First-principles data

| Compound | Space group | Case | experiment | Method | Result |
|---|---|---|---|---|---|
| TaMnIrTl | F-43m | - | - | r2SCAN meta-GGA | unit-cell parameter a 6.330 Å; crystallographic density D_x 16.56 g/cc; mean nearest-neighbour distance 2.741 Å; mean bond length at the Tl site for 8-fold coordination 2.741 Å |
| Cu3AgCl4 | I-42m | +1.6% biaxial strain in the (001) plane | - | HSE06 hybrid DFT | unit-cell parameter a 5.702 Å; lattice constant c 10.81 Å; crystallographic density D_x 4.160 g/cc; mean nearest-neighbour distance 2.396 Å; min. Cu–1NN distance 2.361 Å; distance from copper to the furthest atom in its first coordination sphere 2.378 Å |
| stannite Cu2HgSnSe4 | I-42m | - | a = 5.814 Å (tetragonal), density 6.45 g/cm³ (tetragonal) | r2SCAN meta-GGA | unit-cell parameter a 5.864 Å; lattice constant c 11.48 Å; crystallographic density D_x 6.411 g/cc; mean nearest-neighbour distance 2.473 Å |
| Ag2SrSe2 | P-3m1 | - | - | HSE06 hybrid DFT | unit-cell parameter a 4.461 Å; lattice constant c 7.256 Å; crystallographic density D_x 6.124 g/cc; mean nearest-neighbour distance 2.831 Å |
| Na3Ag3Sb2 | R-3m | +2% uniaxial strain along [0001] | - | HSE06 hybrid DFT | unit-cell parameter a 5.751 Å; lattice constant c 22.46 Å; crystallographic density D_x 4.925 g/cc; mean nearest-neighbour distance 2.994 Å; min. Sb–1NN distance 2.744 Å; distance from antimony to the furthest atom in its first coordination sphere 2.744 Å |
| GaInS2Se | Cmc21 | -0.75% uniaxial strain parallel to [010] | - | r2SCAN+D3(BJ) | unit-cell parameter a 3.851 Å; b 19.39 Å; lattice constant c 6.215 Å; crystallographic density D_x 4.691 g/cc; mean nearest-neighbour distance 2.352 Å; min. S–1NN distance 2.230 Å |
| TiSi | P21/m | - | TiSi (Pnma): density 4.21 g/cm³ (X-ray) | r2SCAN meta-GGA | unit-cell parameter a 3.510 Å; b 3.594 Å; lattice constant c 4.996 Å; crystallographic density D_x 4.275 g/cc; mean nearest-neighbour distance 2.465 Å; mean bond length at the Si site for 9-fold coordination 2.568 Å |
| TiHf2N2 | R-3m | - | - | r2SCAN meta-GGA | unit-cell parameter a 3.149 Å; lattice constant c 22.67 Å; crystallographic density D_x 11.08 g/cc; mean nearest-neighbour distance 2.199 Å; min. Ti–1NN distance 2.177 Å; distance from titanium to the furthest atom in its first coordination sphere 2.177 Å |
| Zn3Cd3S2Se4 | P3m1 | -1.6% uniaxial strain parallel to [1-100] | - | HSE06 hybrid DFT | unit-cell parameter a 4.071 Å; lattice constant c 20.44 Å; crystallographic density D_x 5.112 g/cc; mean nearest-neighbour distance 2.474 Å; min. Cd–1NN distance 2.530 Å; distance from cadmium to the furthest atom in its first coordination sphere 2.654 Å |
| wurtzite AlSb | P63mc | - | AlSb (F-43m): density 4.26 g/cm³ (300 K) | r2SCAN meta-GGA | unit-cell parameter a 4.354 Å; lattice constant c 7.179 Å; crystallographic density D_x 4.191 g/cc; mean nearest-neighbour distance 2.672 Å; mean bond length at the Sb site for 4-fold coordination 2.675 Å |
| ScMgNS | P4/mmm | - | - | r2SCAN meta-GGA | unit-cell parameter a 3.351 Å; lattice constant c 5.108 Å; crystallographic density D_x 3.338 g/cc; mean nearest-neighbour distance 2.370 Å; mean bond length at the S site for 6-fold coordination 2.431 Å |
| Mg3CdSSeTe2 | Cm | at 4 GPa | - | r2SCAN meta-GGA | unit-cell parameter a 8.549 Å; b 8.558 Å; lattice constant c 7.315 Å; crystallographic density D_x 4.216 g/cc; mean nearest-neighbour distance 2.519 Å; min. Mg–1NN distance 2.416 Å |
| ordered Ga0.8Al0.2As | Imm2 | - | - | r2SCAN meta-GGA | unit-cell parameter a 4.011 Å; b 20.05 Å; lattice constant c 5.667 Å; crystallographic density D_x 4.960 g/cc; mean nearest-neighbour distance 2.453 Å |
| ordered RhBiSe0.75S0.25 | R3 | - | - | r2SCAN meta-GGA | unit-cell parameter a 8.890 Å; lattice constant c 10.97 Å; crystallographic density D_x 10.06 g/cc; mean nearest-neighbour distance 2.577 Å; min. Se–1NN distance 2.545 Å; distance from selenium to the furthest atom in its first coordination sphere 2.742 Å |
| InAlN2 | R3m | +0.8% biaxial strain in the (10-10) plane | - | r2SCAN meta-GGA | unit-cell parameter a 3.294 Å; lattice constant c 16.56 Å; crystallographic density D_x 5.401 g/cc; mean nearest-neighbour distance 1.954 Å; min. N–1NN distance 1.863 Å; distance from nitrogen to the furthest atom in its first coordination sphere 2.194 Å |
| V2Ba3O8 | R-3m | at 12 gigapascals | V2Ba3O8 (R-3m) at ambient pressure: density 5.14 g/cm³; V2Ba3O8 (R-3m) at ambient pressure: a = 5.781, c = 21.289 Å (powder X-ray diffraction) | r2SCAN meta-GGA | unit-cell parameter a 5.521 Å; lattice constant c 20.90 Å; crystallographic density D_x 5.795 g/cc; mean nearest-neighbour distance 1.896 Å; distance from barium to the furthest atom in its first coordination sphere 2.817 Å; volumetric change -10.94 % |
| ordered Sn0.25Ge0.75S0.5Se1.5 | Pm | - | - | r2SCAN+D3(BJ) | unit-cell parameter a 6.252 Å; b 3.610 Å; lattice constant c 12.25 Å; crystallographic density D_x 5.252 g/cc; mean nearest-neighbour distance 2.516 Å; conventional-cell β 90.28 deg |
| CdI2-type SiS2 | - | - | SiS2 (Ibam): density 2020 kg/m³ (298 K) | r2SCAN+D3(BJ) | unit-cell parameter a 3.272 Å; lattice constant c 5.837 Å; crystallographic density D_x 2.829 g/cc; mean nearest-neighbour distance 2.299 Å; min. S–1NN distance 2.299 Å; distance from sulfur to the furthest atom in its first coordination sphere 2.299 Å |
| AlLiI4 | I-4 | - | - | r2SCAN meta-GGA | unit-cell parameter a 6.552 Å; lattice constant c 11.56 Å; crystallographic density D_x 3.624 g/cc; mean nearest-neighbour distance 2.596 Å; mean bond length at the Al site for 4-fold coordination 2.557 Å |
| ordered Ga0.2Al0.8N | I-4 | - | - | r2SCAN meta-GGA | unit-cell parameter a 6.947 Å; lattice constant c 4.395 Å; crystallographic density D_x 3.878 g/cc; mean nearest-neighbour distance 1.895 Å; min. N–1NN distance 1.888 Å; distance from nitrogen to the furthest atom in its first coordination sphere 1.957 Å |
| GaZnAgTe3 | P1 | - | - | HSE06 hybrid DFT | unit-cell parameter a 4.363 Å; b 6.328 Å; lattice constant c 7.624 Å; crystallographic density D_x 5.714 g/cc; mean nearest-neighbour distance 2.650 Å; mean bond length at the Ga site for 4-fold coordination 2.654 Å |
| NiAs-type SnPt | P63/mmc | -1.5% (0001) biaxial strain | unstrained SnPt (niggliite, P63/mmc): a = 4.111, c = 5.446 Å; unstrained SnPt (niggliite, nickeline group, P63/mmc): density 13.18 g/cm³ | r2SCAN meta-GGA | unit-cell parameter a 4.074 Å; lattice constant c 5.530 Å; crystallographic density D_x 13.11 g/cc; mean nearest-neighbour distance 2.728 Å; min. Pt–1NN distance 2.728 Å; distance from platinum to the furthest atom in its first coordination sphere 2.765 Å |
| MgS | P42/mnm | at 4 gigapascals | MgS (cubic, Fm-3m) at ambient pressure: density 2.68 g/cm³ (theoretical density) | r2SCAN meta-GGA | unit-cell parameter a 6.570 Å; lattice constant c 4.071 Å; crystallographic density D_x 2.131 g/cc; mean nearest-neighbour distance 2.377 Å; min. S–1NN distance 2.377 Å; distance from sulfur to the furthest atom in its first coordination sphere 2.420 Å |
| Sn2BaTl2Te4 | C2/m | +3% uniaxial strain parallel to [010] | - | r2SCAN meta-GGA | unit-cell parameter a 18.47 Å; b 4.620 Å; lattice constant c 8.936 Å; crystallographic density D_x 6.350 g/cc; mean nearest-neighbour distance 3.088 Å; min. Ba–1NN distance 3.437 Å |
| ordered In0.5Ga0.5P0.5As0.5 | R3m | -3% (0001) biaxial strain | - | HSE06 hybrid DFT | unit-cell parameter a 3.969 Å; lattice constant c 40.90 Å; crystallographic density D_x 5.186 g/cc; mean nearest-neighbour distance 2.435 Å; min. Ga–1NN distance 2.359 Å; distance from gallium to the furthest atom in its first coordination sphere 2.441 Å |
| NbCuO3 | C2/m | -1% (001) biaxial strain | NbCuO3 (C2/m): a = 9.499, b = 8.439, c = 6.768 Å (powder X-ray diffraction, on the paper's own axes) | HSE06 hybrid DFT | unit-cell parameter a 9.465 Å; b 8.463 Å; lattice constant c 6.901 Å; crystallographic density D_x 4.915 g/cc; mean nearest-neighbour distance 1.838 Å; min. Nb–1NN distance 1.776 Å |
| SrAsH | P21/m | +0.8% (010) biaxial strain | - | HSE06 hybrid DFT | unit-cell parameter a 4.410 Å; b 4.761 Å; lattice constant c 6.525 Å; crystallographic density D_x 3.999 g/cc; mean nearest-neighbour distance 1.944 Å; min. Sr–1NN distance 2.742 Å |
| Co3Fe2Mn | P4/mmm | -2.4% (110) biaxial strain | - | r2SCAN meta-GGA | unit-cell parameter a 2.827 Å; lattice constant c 8.350 Å; crystallographic density D_x 8.552 g/cc; mean nearest-neighbour distance 2.388 Å; min. Co–1NN distance 2.370 Å; distance from cobalt to the furthest atom in its first coordination sphere 2.906 Å |
| ZnBeTe2 | P3m1 | -0.75% (0001) biaxial strain | - | r2SCAN meta-GGA | unit-cell parameter a 4.118 Å; lattice constant c 6.890 Å; crystallographic density D_x 5.409 g/cc; mean nearest-neighbour distance 2.501 Å; min. Te–1NN distance 2.455 Å; distance from tellurium to the furthest atom in its first coordination sphere 2.629 Å |
| AlGaMgSeS2Te | P1 | -1.6% (001) biaxial strain | - | r2SCAN meta-GGA | unit-cell parameter a 5.584 Å; b 5.835 Å; lattice constant c 6.628 Å; crystallographic density D_x 3.679 g/cc; mean nearest-neighbour distance 2.365 Å; min. S–1NN distance 2.269 Å |
| MnTe | Cmc21 | +1.6% uniaxial strain parallel to [100] | unstrained MnTe (hexagonal, P63/mmc): density 6 g/cm³ (298 K) | DFT (PBEsol) | unit-cell parameter a 4.450 Å; b 7.317 Å; lattice constant c 7.146 Å; crystallographic density D_x 5.211 g/cc; mean nearest-neighbour distance 2.656 Å; min. Te–1NN distance 2.656 Å |
| Al6Si5 | R-3c | - | - | HSE06 hybrid DFT | unit-cell parameter a 11.28 Å; lattice constant c 11.47 Å; crystallographic density D_x 2.381 g/cc; mean nearest-neighbour distance 2.458 Å; min. Si–1NN distance 2.371 Å; distance from silicon to the furthest atom in its first coordination sphere 2.597 Å |